Calculated properties

1. Heusler Rh2CuSn in Fm-3m: OFR2 enthalpy of formation -0.33 eV atom⁻¹
2. β-K2SO4-type thallium selenate: rVV10 enthalpy of formation -0.88 eV atom⁻¹; vs experimental value: formation enthalpy = -151 kcal/mol (298 K)
3. cubic perovskite potassium magnesium fluoride: r2SCAN+D3 (remark: the highest polar mode's) Γ-point TO mode frequency 490 cm^-1
4. GaNb4S8 in No. 216: DFT (r2SCAN) cell parameter a 10.036 Å; vs experimental value: a = 10.02 Å (X-ray diffraction)
5. titanium oxybromide in No. 59: r2SCAN+rVV10 average volume per atom 18.6 Å³/atom; vs experimental value: volume = 18.77 Å³/atom (diffraction)
6. roquesite (copper indium sulfide): DFT (r2SCAN) lattice parameter c 11.119 Å; vs experimental value: a = 5.528, c = 11.08 Å (chalcopyrite, 298 K)
7. Na3Sn2ClF6 in No. 167: RPBE calculated bandgap 3.70 eV; vs experimental value: band gap = 3.88 eV (UV-vis-NIR diffuse reflectance)
8. layered perovskite Sr2RuO4 in I4/mmm: DFT-PBEsol bulk modulus K 152 GPa